DFT results

Within r²SCAN, Y5C [R-3m] is found to have a largest atomic moment of 0.21 μB, a magnetisation of 0.00 T, a size of the spin polarisation at Fermi level of 0.00 % and a lead of parallel spins over the best other order of -45 meV per magnetic atom.

Sc2SnS [R-3m] was studied in r2SCAN+rVV10, where its bulk modulus equals 88 GPa.

Li2Mg3Cl8 [C2/m] was studied in r2SCAN+U, scaled to measurement, where its energy of Mn²⁺'s emission from r2SCAN+U equals 1.87 eV.

Within r²SCAN, the (01-15) surface of UCo3 [R-3m] (remark: on the Co side of (01−15), next to Co) is found to have an energy of H2's fragments side by side in r2SCAN of -1.48 eV and a transition-state energy for splitting H2 in r2SCAN of -0.34 eV.

Within r2SCAN+rVV10, Nd4Bi3Te [I4/mmm] is found to have a bulk modulus of 59 GPa.

BaNb2O6 [Pmma] was studied in HSE06, where its theoretical least direct gap equals 3.89 eV and its theoretical band gap with spin-orbit coupling equals 3.27 eV. Experiment gives BaNb2O6 (C2221) a band gap of 3.77 eV (powder, diffuse reflectance).

Within r²SCAN, a (01-12)-oriented surface of Ta3MnFe8 [P3m1] is found to have a surface energy of 2.80 J/m².

Within r2SCAN+rVV10, Nb3SbTe3 [P21/m] is found to have a formation energy of -0.43 eV per atom.